Ti2RuZn [Fm-3m, cubic]
functional: DFT-r2SCAN
energy of formation: -0.43 eV/atom

HoCu2Au4 [I4/mmm, tetragonal]
functional: DFT-r2SCAN
energy of formation: -0.41 eV/atom

HoLuS3 [R3, rhombohedral]
functional: r2SCAN+rVV10
energy of formation: -2.36 eV/atom

KAgY2Se4 [Imma, orthorhombic]
functional: DFT-r2SCAN
energy of formation: -1.68 eV/atom

Mn3Sn2Sb [Cmcm, orthorhombic]
functional: DFT-r2SCAN
energy of formation: -0.09 eV/atom

Rb2O3 [I-43d, cubic]
functional: DFT-PBE
energy of formation: -0.91 eV/atom
experiment: formation enthalpy -527.5 kJ/mol (298 K)

C15 ZrCo2
functional: DFT-r2SCAN
energy of formation: -0.21 eV/atom
experiment: formation enthalpy -107 kJ/mol (298 K, direct synthesis calorimetry)

W2FeB6 [R-3m, rhombohedral]
functional: DFT-r2SCAN
energy of formation: -0.25 eV/atom